Computed values

GGA-PBEsol run on K3ClBr2 (P-3m1, No. 164) finished: theoretical smallest direct gap = 4.435 eV
r2SCAN0 run on Ga3NAs2 (I-4m2, No. 119), biaxially strained by +1.5% in the (001) plane, cell otherwise fixed finished: theoretical smallest direct gap = 1.069 eV
r²SCAN run on CuAu-ordered GaAlN2, under 12 GPa pressure finished: theoretical smallest direct gap = 3.771 eV
HSE run on CsYTe2 (R3m), on the lattice of CsBiTe2 finished: theoretical smallest direct gap = 2.722 eV
HSE run on Sn5SSe3Te (R3m, No. 160), uniaxially strained by +0.75% along [0001] finished: theoretical smallest direct gap = 0.362 eV, energy relative to the unstrained cell = 0.155 meV/atom, uniaxial stress, positive in tension = 0.200 GPa
GGA-PBEsol run on Na2WO4 (I-42m) finished: theoretical smallest direct gap = 4.859 eV
HSE run on MgCd2HgS4 (Pm, No. 6), uniaxially strained by -1.2% along [001] finished: theoretical smallest direct gap = 2.139 eV
DD-r2SCANH run on GeSiN2O (Cm, No. 8) finished: theoretical smallest direct gap = 6.975 eV
HISS run on BaMg2SeS2 (Immm, No. 71), uniaxially strained by +1.5% along [001] finished: theoretical smallest direct gap = 3.103 eV
B3PW91 run on SiSn (P-6m2, No. 187), -0.8% (0001) biaxial strain finished: theoretical smallest direct gap = 1.198 eV, energy relative to the unstrained cell = 1.892 meV/atom, mean in-plane stress, positive in tension = -1.304 GPa
HSE run on BaCdSn2Se4 (C2/m, No. 12), in the unit cell of PbCdSn2Se4 finished: theoretical smallest direct gap = 1.495 eV
RS-DDH run on MgZn4S3Te2 (Imm2, No. 44), uniaxially strained by -1% along [100] finished: theoretical smallest direct gap = 2.207 eV
PBE0 run on m-HfO2 finished: theoretical smallest direct gap = 6.527 eV [measured: smallest direct gap = 5.61 eV (monoclinic, powder, 300 K, diffuse reflectance)]
HSE run on Zn3SSe2 (I-4m2, No. 119), +0.8% (001) biaxial strain finished: theoretical smallest direct gap = 2.654 eV
GW (G0W0 from r2SCAN) run on ZnHfO3 (R3c, No. 161) finished: theoretical smallest direct gap = 5.519 eV
DD-r2SCANH run on Sc2S3 (R-3c, No. 167) finished: theoretical smallest direct gap = 2.978 eV [measured: Sc2S3 (Fddd): band gap = 2.8 eV]
GGA-PBEsol run on BeCN2 (I-4m2), -2% uniaxial strain along [001] finished: theoretical smallest direct gap = 4.191 eV
r2SCAN+SOC run on Sr4SSe3 (Pmmm, No. 47) finished: theoretical smallest direct gap = 2.591 eV
LDA run on Mg4SSe3 (Pm-3m, No. 221), uniaxially strained by +0.8% along [110] finished: theoretical smallest direct gap = 1.709 eV
HSE12s run on chalcopyrite ZnSnAs2, +1% (001) biaxial strain finished: theoretical smallest direct gap = 0.729 eV, energy relative to the unstrained cell = 1.350 meV/atom, mean in-plane stress, positive in tension = 0.930 GPa [measured: unstrained ZnSnAs2 (I-42d): band gap = 0.7 eV (polycrystal, thermal gap from Arrhenius slope of high-temperature conductivity)]
v2-sregTM run on SiGe (R-3m, No. 166), biaxially strained by +1.5% in the (0001) plane, cell otherwise fixed finished: theoretical smallest direct gap = 0.563 eV
mBJ run on PoO2 (Fm-3m, No. 225) finished: theoretical smallest direct gap = 3.985 eV
HSE run on pyrite FeS2 (Pa-3) finished: theoretical smallest direct gap = 2.303 eV
r²SCAN run on CsSbTeO6 (P312) finished: theoretical smallest direct gap = 3.671 eV
HSE run on InGa6Sb7 (R3m) finished: theoretical smallest direct gap = 0.455 eV
MVS run on MgLaAuP2 (P3m1, No. 156) finished: theoretical smallest direct gap = 1.605 eV
GGA-PBEsol run on MgI2 (I-42d, No. 122) finished: theoretical smallest direct gap = 3.529 eV
r²SCAN run on TiSi3C4 (R3m, No. 160) finished: theoretical smallest direct gap = 1.789 eV
LDA (VWN) run on Ga3BN3P (P3m1, No. 156) finished: theoretical smallest direct gap = 0.412 eV
r²SCAN run on Zn3TeS2 (I2_12_12_1, No. 24), +1% (001) biaxial strain finished: theoretical smallest direct gap = 1.546 eV
DD-r2SCANH+SOC run on TiGeO4 (I4_1/a, No. 88), in the unit cell of HfGeO4 finished: theoretical smallest direct gap = 4.226 eV
HSE run on ZnCd3Te4 (I-42m, No. 121) finished: theoretical smallest direct gap = 1.638 eV